DFT results

1. 1:2 ordered perovskite Nb2MgBa3O9: DFT-r2SCAN computed least direct gap 3.48 eV
2. Sr-åkermanite (Sr2MgSi2O7) in P-421m: DFT-HSE06 computed least direct gap 6.67 eV
3. Mg2SnF6 in P-31m: DFT-HSE06 computed least direct gap 5.61 eV
4. MnK2Br5 in No. 63: DFT-HSE06 computed least direct gap 1.59 eV, computed band gap with spin-orbit coupling 1.55 eV
5. Be2Ge2AsP3 in No. 5: DFT-HSE06 computed least direct gap 1.80 eV, density 3.83 g/cm³, energy above competing phases 4 meV/atom
6. Ruddlesden–Popper Ti2Sr3O7 in No. 139: DFT-HSE06 computed least direct gap 3.76 eV, computed band gap with spin-orbit coupling 3.47 eV, density 5.08 g/cm³, energy above competing phases -2 meV/atom [experiment: band gap = 3.2 eV (layered perovskite)]
7. CuCrO2 in P63/mmc: r2SCAN+U computed least direct gap 2.61 eV [experiment: CuCrO2 (R-3m): smallest direct gap = 3.24 eV (powder, 295 K, diffuse reflectance)]
8. V2ZrCaO8 in No. 119: DFT-HSE06 computed least direct gap 3.98 eV
9. Mn4H7 in No. 194: DFT-HSE06 computed least direct gap 2.18 eV
10. GaGeO3 in P-31m: DFT-HSE06 computed least direct gap 3.97 eV, computed band gap with spin-orbit coupling 3.87 eV
11. ZrCuSiAs-type ZnLaAsO: DFT-HSE06 computed least direct gap 1.32 eV, computed band gap with spin-orbit coupling 1.20 eV [experiment: band gap = 1.5 eV (tetragonal ZrCuSiAs-type, quoted from earlier work), optical gap = 1.5 eV (direct allowed; weak absorption tail below 3 eV, assigned with bulk data and calculations, optical absorption)]
12. FeN3O3Cl in No. 186: r2SCAN+U+rVV10 computed least direct gap 0.88 eV
13. AsSe2 in C2: DFT-HSE06 computed least direct gap 1.87 eV
14. GaCdSbTe in No. 31: DFT-HSE06 computed least direct gap 0.94 eV, computed band gap with spin-orbit coupling 0.71 eV, density 5.61 g/cm³, energy above competing phases 34 meV/atom
15. Mg4Te3Se in No. 25: r2SCAN+rVV10 computed least direct gap 2.64 eV
16. ZnH3CPO4 in R-3: DFT-HSE06 computed least direct gap 6.76 eV